First-principles data

Formula	Space group	Case	Method	Remark	Volume [Å³ per atom]	measured
Li2ZnSiSe2S2	C2	-	optPBE-vdW	-	22	-
In$_5$MgO$_8$	F$\bar{4}$3m	-	HISS	-	13	-
Sr6S5Se	C2/m	+1.5% biaxial strain in the (001) plane	r2SCAN+D3(BJ)-ATM	-	28	-
ordered Mg$_{0.25}$Zn$_{0.75}$S$_{0.5}$Se$_{0.5}$	R3m	-	WC	-	22	-
Fe$_2$Nb$_9$Ru	C2/m	-	PET-OMat-S (machine-learned potential)	-	17	-
stannite Ag$_2$CdSe$_4$Sn	-	+1.5% (110) biaxial strain	PET-OMat-S (machine-learned potential)	-	29	-
BiCuO$_8$W$_2$	P1	-	PET-MAD-S 1.6+D3(BJ) (machine-learned potential)	-	13	volume = 13.12 Å³/atom (diffraction)
AlPt	Pmma	-	PBEsol	-	14	-
IrRh$_3$	Pm$\bar{3}$m	[001] axis strained uniaxially by -1.5%	PET-OMat-S (machine-learned potential)	-	14	-
Ag$_2$S$_4$W	I$\bar{4}$2m	[100] axis strained uniaxially by +3%	rVV10	-	25	-
B$_2$Co$_2$FeNi	Fmm2	-	HISS	-	9	-
CdPb$_4$Te$_5$	I4/m	-	GFN1-xTB (tight binding)	-	30	-
Ru$_3$Ta	P6$_3$/mmc	-	r²SCAN	-	15	-
Ga$_5$N$_6$Sc	Cm	-	TM	doubtful: the cell isn't fully relaxed	12	-
AuFRaSe	P4/nmm	-0.5% (110) biaxial strain	HSE06	-	23	-
FeMn$_2$Pt$_9$	P$\bar{3}$m1	-	HSE06	-	15	-
Ni$_2$OS$_{11}$Ta$_4$	Cm	-	PBEsol	-	18	-
PtV$_5$	C2/m	-	r2SCAN+SOC	-	13	-
HfIn$_2$MgO$_6$	R3	[11$\bar{2}$0] axis strained uniaxially by -1.5%	HSE06	-	12	-
CCsFO$_3$Sr	P$\bar{6}$m2	+1.5% (11$\bar{2}$0) biaxial strain	r2SCAN+D3(BJ)-ATM	-	18	-
Ag$_3$S$_3$TaTe	R3m	-	PET-MAD-S 1.6 (machine-learned potential)	-	29	-
AuInMg$_4$	I422	-	SCAN	-	21	-
BeMg$_3$SeTe$_3$	Cm	-	r²SCAN	-	29	-
Mo$_2$Nb$_2$RhTa	I4mm	-	PBEsol	-	16	-
bcc Pt	-	-	optB88-vdW	-	16	Pt (Fm-3m): volume = 15.08 Å³/atom (diffraction)
InNaS$_2$	P$\bar{3}$m1	-	PBEsol	-	21	InNaS2 (R-3m): volume = 20.76 Å³/atom (diffraction)
K$_2$PdSe$_2$	Cmc2$_1$	-	SevenNet-0 (machine-learned potential)	-	29	-
ordered Cd$_{0.2}$Hg$_{0.8}$Se$_{0.2}$Te$_{0.8}$	R3m	-	HSE12s	-	34	-
Fr3CsBr4I4	Amm2	-	r²SCAN	-	52	-
CaPb$_2$SnTe$_4$	P4/mmm	+1.2% (001) biaxial strain	LDA	-	32	-
Lu$_2$SbTe	P4/mmm	-	r²SCAN	-	28	-
scheelite-type AsO$_4$Y	I4$_1$/a	-	HSE06	-	12	AsO4Y (I41/amd): volume = 12.40 Å³/atom (diffraction)